Calculated properties

Compound; Space group; Case; Theory; Remark; Highest Γ-point phonon frequency [cm-1]; expt.
Hg2ZnSTe2; Imm2; -; SevenNet-0 (machine-learned potential); without LO-TO splitting; 215; -
InB2N3; Cmc2_1; +0.75% (100) biaxial strain; PET-OMAD-S (machine-learned potential); without LO-TO splitting; 1017; -
LiAlZr2O6; P4/mmm; -; rigid-ion Morse (force field); without LO-TO splitting; 998; -
zinc blende AlAs; -; -; PBE+D3(BJ); without LO-TO splitting; 360; highest zone-centre phonon = 363 cm⁻¹ (zinc blende, Raman)
ordered Si0.5Sn0.5; P-3m1; -; PET-MAD-S 1.6 (machine-learned potential); without LO-TO splitting; 409; -
Sr2ZrRuO6; Pmna; -; SevenNet-l3i5 (machine-learned potential); without LO-TO splitting; 824; -
VS2; P-3m1; -; LDA; without LO-TO splitting; 458; highest zone-centre phonon = 390 cm⁻¹ (powder, 5 K, far-infrared absorption in a CsI pellet)
ordered Sn0.25Si0.75; P-4m2; lattice fixed to that of Si3Ge; GGA-PBE; without LO-TO splitting; 517; -
TiMo2N3; P-6m2; -; GGA-PBE; without LO-TO splitting; 590; -
LuNbO4; P-4m2; -; MACE-MPA-0 (machine-learned potential); without LO-TO splitting; 629; -
hexagonal MgB2; -; -; GGA-PBEsol; without LO-TO splitting; 692; -
MnCoB; Pnma; -; PET-OMat-S (machine-learned potential); "not the ground state; without LO-TO splitting"; 588; -